DFT results

1. stibnite antimony sulfide in Pnma: MS2 computed smallest valence-to-conduction band separation at the same k-point 1.59 eV; vs expt.: smallest direct gap = 1.72 eV (single crystal, optical absorption)
2. niobium tin carbide MAX phase: r²SCANh shear modulus (isotropic average) 91.9 GPa, E (polycrystalline average) 235 GPa, Poisson's ratio (polycrystalline average) 0.282, single-crystal elastic constant C11 276 GPa, single-crystal elastic constant C12 106 GPa, single-crystal elastic constant C13 143 GPa; vs expt.: Young's modulus = 216 GPa (211 MAX phase)
3. HfPtSn in F-43m: RPBE cell volume per atom 22 Å³ per atom; vs expt.: volume = 20.94 Å³/atom (diffraction)
4. B4C in Cm, on the r2SCAN structure: PBE0 computed smallest valence-to-conduction band separation at the same k-point 4.86 eV; vs expt.: B4C (icosahedral, R-3m): band gap = 2.0 eV
5. rock-salt sodium bromide in Fm-3m, on the r2SCAN+rVV10 structure: evGW0 computed Eg 7.6 eV; vs expt.: band gap = 7.4 eV
6. rock-salt lithium chloride in Fm-3m: r²SCANh shear modulus (isotropic average) 24.0 GPa, E (polycrystalline average) 58.7 GPa, Poisson's ratio (polycrystalline average) 0.220, single-crystal elastic constant C11 60.9 GPa, single-crystal elastic constant C12 22.0 GPa, single-crystal elastic constant C13 22.0 GPa; vs expt.: shear modulus = 19.23 GPa (rock salt, 295 K, Hill average of single-crystal constants, ultrasonic pulse), Young's modulus = 47.97 GPa (NaCl structure, polycrystal, 298 K, Voigt-Reuss-Hill average of single-crystal constants, from single-crystal elastic constants), Poisson's ratio = 0.245 (298 K), C11 = 49.27 GPa (single crystal, 295 K), C12 = 23.1 GPa (single crystal, 300 K)
7. cubic Laves phase LaPt2: BEEF-vdW magnetization M 0.0 μ_B/atom
8. face-centered cubic metallic lead: MS2 compression modulus 50 GPa; vs expt.: bulk modulus = 43 GPa (fcc)
9. BIBO (BiBO): HSEsol lattice parameter a 6.981 angstrom, unit cell dimension b 5.157 angstrom, unit-cell parameter c 6.513 angstrom, β 105.25 deg; vs expt.: a = 7.116, b = 4.993, c = 6.508 Å (monoclinic, crystal structure from earlier work, on the paper's own axes)
10. CsCl-type TiOs: DFT-r2SCAN enthalpy of formation -0.8 eV/atom
11. cubic magnesium stannide: B3LYP compression modulus 43 GPa; vs expt.: bulk modulus = 41.66 GPa (298 K, adiabatic)
12. D024 TiPd3 in P63/mmc: revPBE+D3 lattice parameter a 5.441 angstrom, unit-cell parameter c 8.884 angstrom; vs expt.: a = 5.489, c = 8.964 Å
13. NaV2O4 in C2/c: optB88-vdW longitudinal wave velocity vl 6.28 km s⁻¹, transverse speed of sound 3.35 km s⁻¹, Debye temp. 467 K
14. Ba3Er2P4S16 in Pbcn, on the r2SCAN structure: LC-ωPBE (remark: 4f levels left out) computed smallest valence-to-conduction band separation at the same k-point 8.56 eV
15. DyCuGe in P6_3mc: RPBE enthalpy of formation -0.7 eV/atom
16. Fe2SiO4 in Pnma: PBE+U cell volume per atom 11 Å³ per atom; vs expt.: volume = 10.96 Å³/atom (296 K, diffraction)